- Ac2InSe4I (space group Pbam): DFT (r2SCAN) volume 30 Å³/atom
- K2CN2 (space group C2/m): r2SCAN+rVV10 volume 18 Å³/atom
- CuHgSCl (space group P2/m): DFT (r2SCAN) volume 22 Å³/atom [expt.: CuHgSCl (Pbam): volume = 22.36 Å³/atom (diffraction)]
- RbCuSb2Te4 (space group R3m): r2SCAN+rVV10 volume 32 Å³/atom
- Li5Ca3MnN6 (space group R3): DFT (r2SCAN) volume 12 Å³/atom
- Ba2ZrMoO6 (space group P42/mmc): r2SCAN+U volume 14 Å³/atom
- LaSbAs (space group P4/nmm): DFT (PBE) volume 28 Å³/atom
- ZrCuB (space group Cmcm): DFT (r2SCAN) volume 13 Å³/atom
- SrHf2O4F2 (space group C2/c): r2SCAN+rVV10 volume 13 Å³/atom
- 3R-TaSe2: rev-vdW-DF2 volume 22 Å³/atom [expt.: TaSe2 (P63/mmc): volume = 21.58 Å³/atom (diffraction)]
- Zn2Ni3AlO8 (space group P-1): r2SCAN+U volume 10 Å³/atom
- RbSb (space group C2/m): r2SCAN+rVV10 volume 48 Å³/atom [expt.: RbSb (P21/c): volume = 41.24 Å³/atom (293 K, diffraction)]
- rock salt LaBi: DFT (r2SCAN) volume 37 Å³/atom
- Sc2Hf2CuP4 (space group P-6m2): DFT (r2SCAN) volume 17 Å³/atom
- Mn2TlAsTe (space group Ama2): r2SCAN+rVV10 volume 27 Å³/atom
- Ag2BaTe2 (space group Pnma): DFT (PBE) volume 31 Å³/atom
- PaAsTe (space group P4/nmm): r2SCAN+rVV10 volume 26 Å³/atom
- Mn5Ni5H (space group C2/m): DFT (r2SCAN) volume 12 Å³/atom
- Cs3N2Br9 (space group Imm2): DFT (r2SCAN) volume 38 Å³/atom
- TiNiGa (space group P63/mmc): DFT (r2SCAN) volume 14 Å³/atom [expt.: TiNiGa (P-62m): volume = 14.08 Å³/atom (diffraction)]
- LiLaSiS4 (space group Ama2): DFT (PBE) volume 22 Å³/atom
- WO2Br2 (space group Cc): optB86b-vdW volume 22 Å³/atom
- TlBF4 (space group I41/amd): hybrid DFT (HSE06) volume 16 Å³/atom [expt.: TlBF4 (Pnma): volume = 16.17 Å³/atom (diffraction)]
- EuIrPt (space group Imma): DFT (r2SCAN) volume 19 Å³/atom
- Ba2CdTl3 (space group P3m1): DFT (r2SCAN) volume 34 Å³/atom
- V3O7 (space group P21/m): r2SCAN+U volume 14 Å³/atom
- LaI2 (space group P63/mmc): r2SCAN+rVV10 volume 40 Å³/atom [expt.: LaI2 (I4/mmm): volume = 35.81 Å³/atom (diffraction)]
- Cr2O5 (space group Pmmn): r2SCAN+rVV10 volume 13 Å³/atom
- HgReCl6 (space group R3): r2SCAN+rVV10 volume 26 Å³/atom
- Y2Co15Ni2 (space group C2/m): DFT (r2SCAN) volume 13 Å³/atom
- K2TcF6 (space group P-3m1): DFT (r2SCAN) volume 15 Å³/atom [expt.: volume = 14.91 Å³/atom (213 K, diffraction)]
- RbMnCl4 (space group P21/c): r2SCAN+U+rVV10 volume 27 Å³/atom